First-principles data

Formula & Space group & System & Method & Calculated band gap [eV] & measured \\
\hline
Sr3MgNb2O9 & P-3m1 & - & LDA (VWN) & 2.71 & - \\
In3Ga3WO12 & R3 & - & HSE06@PBE & 3.36 & - \\
fluorite-type SiO2 & Fm-3m & - & LDA & 1.83 & SiO2 (amorphous): band gap 8.9 eV (approximate) \\
zinc-blende BP & F-43m & under biaxial strain of +2.4% in the (001) plane, other dimensions fixed & GW (G₀W₀@PBE) & 1.71 & unstrained BP (adamantine, F-43m): band gap 2.0 eV (300 K) \\
ordered TiSn0.5Si0.5O4 & Pmmm & - & HSE06 & 2.90 & - \\
TiNi2Sn & Fm-3m & - & r2SCAN & 0.00 & band gap 0 eV (Heusler, a metal, no gap) \\
Na3BrI2 & P-3m1 & under biaxial strain of +3% in the (0001) plane, other dimensions fixed & GW (G₀W₀@PBE) & 5.27 & - \\
ordered ZnTe0.5S0.5 & P-4m2 & - & TASK & 2.23 & ZnTe0.5S0.5 (alloy): band gap 2.36 eV \\
CaSe & Fm-3m & fixed CaS cell & GW (G₀W₀@PBE) & 3.32 & unstrained CaSe (NaCl type, Fm-3m): band gap 3.85 eV (single crystal, 2 K, indirect, X conduction band to Gamma valence band) \\
Zn4GeSiO8 & I-4 & +4.5% uniaxial strain along [100] & HSE06@PBE & 4.17 & - \\
WN & P6_3/mmc & biaxial ε∥ = -4.5%, (0001) plane & LDA & 0.00 & - \\
GeSi2N4 & R3m & - & PBE & 2.51 & - \\
rock-salt AlN & - & P = 10 GPa & PBEsol & 4.80 & AlN (phase not stated) at ambient pressure: band gap 6.2 eV (298 K, second group's measurement, ±0.1 eV, optical absorption) \\
Ca2OsH6 & Fm-3m & - & PBE & 2.66 & - \\
HfS2 & Fd-3m & under biaxial strain of +2% in the (111) plane, other dimensions fixed & PBE0@PBE & 2.29 & unstrained HfS2 (CdI2-type layered hexagonal, P-3m1): band gap 2.01 eV (single crystal, 300 K, optical absorption) \\
In3GaN3As & Pm & -1.2% [100] uniaxial strain & LDA & 0.00 & - \\
WMo2Si6 & C222 & - & optB88-vdW & 0.00 & - \\
ordered Ga0.5Al1.5O3 & R-3 & - & HSE06@PBE & 6.52 & Ga0.5Al1.5O3 (alloy, R-3c): band gap 7.88 eV (film, XPS energy-loss onset) \\
2H-MoSe2 & P63/mmc & at 1 GPa & B3PW91 & 1.72 & MoSe2 (P63/mmc): band gap 1.1 eV (n-type) \\
Ga2MnGeTe5 & P3m1 & - & PBEsol & 0.00 & - \\
ordered ZrS1.5Se0.5 & P3m1 & - & HSE06@PBE & 1.33 & - \\
NaInSe2 & R-3m & +1.2% [1-100] uniaxial strain & revPBE+D3(BJ) & 1.12 & - \\
NaI & Fm-3m & at 1 GPa & HSE06 & 4.86 & NaI (Fm-3m) at ambient pressure: band gap 5.86 eV \\
AgTe2Se & I4/mmm & - & WC & 0.00 & - \\